Crystal, experiment, Method, Theoretical band gap [eV]
CdI2-type cobalt bromide, "CoBr2 (P-3m1): band gap 3.0 eV (film, 1 layer, scanning tunnelling spectroscopy)", HSE06 hybrid DFT, 3.6